According to r²SCAN, Li9Ag3Sb4 (P-43m, No. 215) has a formation energy of -0.56 eV per atom. According to r²SCAN, LuFeB4 (Cmmm) (remark: the magnetic order is undecided) has a net magnetic moment of 0.24 μB per atom. At the r2SCAN+rVV10 with independent particles and HSE06's gap, at long wavelengths level, Sb2SiS3F4 (C2, No. 5) shows a long-wave birefringence by independent particles of 0.231 and a long-wave refractive index by independent particles of 2.04. According to r²SCAN, Li2BaTiSe4 (I-42m, No. 121) has a density of 4.06 g/cm³, an energy above competing phases of 24 meV/atom and a cohesive energy of 4.12 eV/atom. According to the Bethe-Salpeter equation (on r2SCAN's bands), MgSeO3 (Pnma) has a binding energy of the lowest singlet exciton by the Bethe-Salpeter equation of 1.120 eV, a height of the first bright exciton above the lowest singlet of 135 meV, a separation of the lowest singlet from the first that isn't dark of 135 meV, a total oscillator strength of the first bright exciton of 2.07 per nm³, a best-polarised oscillator strength of the first bright exciton of 6.2 per nm³ and a height of the lowest singlet exciton above the lowest triplet of 838.7 meV. According to r²SCAN, Sc2Ti3CN4 (R-3m, No. 166) has a formation energy of -1.67 eV per atom. As measured, YF3 (Pnma) has a volume of 11.95 Å³/atom (diffraction). According to r2SCAN+rVV10, YF3 (R-3c) has a volume of 11.9 Å³ per atom. At the HSE06 level, shannonite dilead oxycarbonate shows a calculated band gap of 4.47 eV.